First-principles data

Ni$_2$Cu$_3$Co$_3$ (#187) / EAM (force field) / volume 13 Å³/atom
RbLaHf$_2$O$_6$ (#123) / PBE (remark: doubtful) / hole mass (harmonic mean over directions) 1.524 m_e
L10 FeNi / PBEsol / magnetic moment 1.6 μB/atom [measured: Fe0.5Ni0.5 (alloy, Fm-3m): saturation moment per atom = 1.69 μB (experimental value quoted from Swartzendruber et al.)]
gamma-silicon nitride, +1% biaxial strain in the (001) plane, other dimensions held / GFN1-xTB (tight binding) / energy relative to the unstrained cell 3.285 meV/atom / mean in-plane stress, positive in tension 5.698 GPa
CsLuHf$_2$O$_6$ (#25) / PBE / electron effective mass 0.48 m_e
orthorhombic ZnGeN2 (Pna21) / PBE / hole mass (harmonic mean over directions) 0.473 m_e
WMo3N4 (C2/m), +1.2% biaxial strain in the (100) plane / r2SCAN / volume 10 Å³/atom
Cu$_2$CdGeTe$_4$ (#82), +1.5% biaxial strain in the (110) plane / RPBE / theoretical band gap 0.0 eV